At the PET-OMat-S (machine-learned potential) level, MgAl2O4 spinel (Fd-3m) shows a bulk modulus of 180 GPa. Measurements on it find a bulk modulus of 192 GPa (spinel, 298 K). At the PET-MAD-S 1.6 (machine-learned potential) level, hcp Sc shows a bulk modulus of 48 GPa. In the lab, it shows a bulk modulus of 56.7 GPa (298 K). At the DFT-PBEsol level, MnP-type PdSi (Pnma) shows a bulk modulus of 172 GPa. According to DFT-PBEsol, Ga₂PSb (P-4m2) has a bulk modulus of 65 GPa. At the DFT-PBEsol level, parascandolaite (MgKF₃) shows a bulk modulus of 75 GPa. As measured, MgKF3 (Pm-3m) has a bulk modulus of 75 GPa (cubic perovskite, adiabatic). According to optB88-vdW, hexagonal ZnTe (P6₃mc) has a bulk modulus of 47 GPa. In the lab, ZnTe (zincblende, F-43m) shows a bulk modulus of 51 GPa. At the DFT (LDA) level, rock-salt ZrN (Fm-3m) (at 10 GPa) shows a bulk modulus of 327 GPa. When ZrN (Fm-3m) at ambient pressure is measured, the bulk modulus is 248 GPa. At the PET-OMat-S (machine-learned potential) level, NbTa2CN2 (P-6m2) shows a bulk modulus of 312 GPa.